{"compound": "HgZnS2", "space_group": "Pna21", "system": "+2% biaxial strain in the (001) plane, other dimensions held", "method": "HSE06 hybrid DFT", "calculated band gap [eV]": 1.63}
{"compound": "Ag10InSn", "space_group": "C2/m", "method": "r2SCAN meta-GGA", "formation energy [eV/atom]": 0.00}
{"compound": "HfSc2Au", "space_group": "P4/mmm", "method": "MS-B86bl", "calculated band gap [eV]": 0.00}
{"compound": "HfZr2Pd", "space_group": "P4/mmm", "method": "BEEF-vdW", "remark": "doubtful", "mean Fermi velocity [10⁵ m/s]": 3.035}
{"compound": "calcium zirconium trioxide", "space_group": "R-3c", "method": "TM", "calculated smallest direct gap [eV]": 3.885}
{"compound": "titanite-type CaSi2O5", "space_group": "C2/c", "method": "HISS", "calculated band gap [eV]": 8.13}
{"compound": "Ba6MgZnO8", "space_group": "R32", "method": "DFT-LDA", "volume [Å³/atom]": 17.8}
{"compound": "RbNaCdS2", "space_group": "I-4m2", "method": "r2SCAN meta-GGA", "calculated smallest direct gap [eV]": 2.059}
{"compound": "Ga2SiTe", "space_group": "I-42d", "method": "TM", "hole mass (harmonic mean over directions) [m_e]": 0.170}
{"compound": "inverse perovskite Sr3PbO", "system": "+1% biaxial strain in the (110) plane", "method": "vdW-DF2", "energy relative to the unstrained cell [meV/atom]": 1.521, "mean in-plane stress, positive in tension [GPa]": 0.885}
{"compound": "Be2SeTe", "space_group": "I-42d", "system": "+2.25% biaxial strain in the (100) plane", "method": "r2SCAN meta-GGA", "remark": "without LO-TO splitting", "highest zone-center phonon [cm-1]": 554}
{"compound": "palladium diarsenide", "space_group": "Pnnm", "method": "PET-MAD-S 1.6 (machine-learned potential)", "volume [Å³/atom]": 18.9, "measured": "PdAs2 (Pa-3): volume = 17.87 Å³/atom (diffraction)"}
{"compound": "AgCuMgSnTe4", "space_group": "I-4", "system": "-2% uniaxial strain along [001]", "method": "DFT-LDA", "volume [Å³/atom]": 30.4}
{"compound": "BaIr2Ni", "space_group": "R-3m", "method": "DFT-LDA", "volume [Å³/atom]": 22.1}
{"compound": "coloradoite (mercury(II) telluride)", "system": "+2% uniaxial strain along [111], other dimensions held", "method": "DFT (PBEsol)", "energy relative to the unstrained cell [meV/atom]": 2.928, "uniaxial stress, positive in tension [GPa]": 1.356}
{"compound": "ordered GdNiGe0.5Si0.5", "space_group": "P-6m2", "method": "HSE06 hybrid DFT", "density of states within about 0.2 eV of the Fermi level [states/eV per atom]": 0.458, "spin polarisation near the Fermi level [%]": -49.90, "largest spin moment on one atom [μB]": 7.090}
{"compound": "Sr2AuAs", "space_group": "R3m", "method": "DFT (PBEsol)", "formation energy [eV/atom]": -0.81}
{"compound": "HfW2VC4", "space_group": "P4/mmm", "method": "DFT (PBEsol)", "lowest optical phonon at the zone centre (negative if imaginary) [cm⁻¹]": 90.03}
{"compound": "ordered Sn0.5Ge0.5O", "space_group": "P4mm", "system": "-1.5% biaxial strain in the (001) plane", "method": "rVV10", "energy relative to the unstrained cell [meV/atom]": 4.525, "mean in-plane stress, positive in tension [GPa]": -2.813}
{"compound": "ZnAl4As4S", "space_group": "R3m", "system": "+0.8% biaxial strain in the (0001) plane", "method": "PET-OMat-S (machine-learned potential)", "energy relative to the unstrained cell [meV/atom]": 1.342, "mean in-plane stress, positive in tension [GPa]": 1.152}
{"compound": "BaLaZn2Si2", "space_group": "P-3m1", "method": "DFT (PBEsol)", "resistivity at 300 K [μΩ cm]": 78.1}
{"compound": "Rb2AuBr3Cl", "space_group": "Amm2", "method": "DFT (PBEsol)", "lowest optical phonon at the zone centre (negative if imaginary) [cm⁻¹]": 52.55}
{"compound": "zinc-blende magnesium selenide", "space_group": "F-43m", "system": "+1.5% biaxial strain in the (111) plane", "method": "HSE06 hybrid DFT", "lowest optical phonon at the zone centre (negative if imaginary) [cm⁻¹]": 263.4}
{"compound": "ordered Sn0.1Si0.7Ge0.2", "space_group": "Cm", "method": "r2SCAN-L", "remark": "doubtful: it includes the strain energy of another functional's geometry", "energy of mixing from SnGe9 and SnSi9 in the Imm2 structure [meV/atom]": 10.82}
{"compound": "Ni2AuAl", "space_group": "P4/mmm", "method": "DFT (PBEsol)", "volume [Å³/atom]": 12.6}
{"compound": "InAlGaP3", "space_group": "Cc", "method": "DFT (PBEsol)", "bulk modulus [GPa]": 79}
{"compound": "B1 aluminium nitride", "method": "PBE0", "calculated smallest direct gap [eV]": 8.027, "measured": "AlN (F-43m): smallest direct gap = 5.93 eV (film, spectroscopic ellipsometry)"}
{"compound": "Ta4AlW5", "space_group": "P4/mmm", "system": "-0.5% biaxial strain in the (001) plane", "method": "r2SCAN meta-GGA", "lattice constant a [Å]": 3.261, "lattice constant c [Å]": 15.46, "density [g/cm³]": 16.86, "mean distance to the nearest neighbour [Å]": 2.763, "shortest distance from W to its first shell of neighbours [Å]": 2.678, "longest distance from W to its first shell of neighbours [Å]": 3.261}
{"compound": "La3Ag", "space_group": "P4/mmm", "system": "on the lattice of La3Cu", "method": "WC", "density of states within about 0.2 eV of the Fermi level [states/eV per atom]": 1.288, "mean Fermi velocity [10⁵ m/s]": 3.417}
{"compound": "SbRh3", "space_group": "Pm-3m", "system": "+2.4% biaxial strain in the (001) plane", "method": "SCAN", "volume [Å³/atom]": 15.3}
{"compound": "iron monoboride", "space_group": "P-6m2", "system": "+2.25% biaxial strain in the (11-20) plane, other dimensions held", "method": "PET-OMAD-S (machine-learned potential)", "lowest optical phonon at the zone centre (negative if imaginary) [cm⁻¹]": 513.8}
{"compound": "SnTi2S2Se4", "space_group": "C2", "method": "r2SCAN+D3(BJ)", "remark": "without LO-TO splitting", "highest zone-center phonon [cm-1]": 338}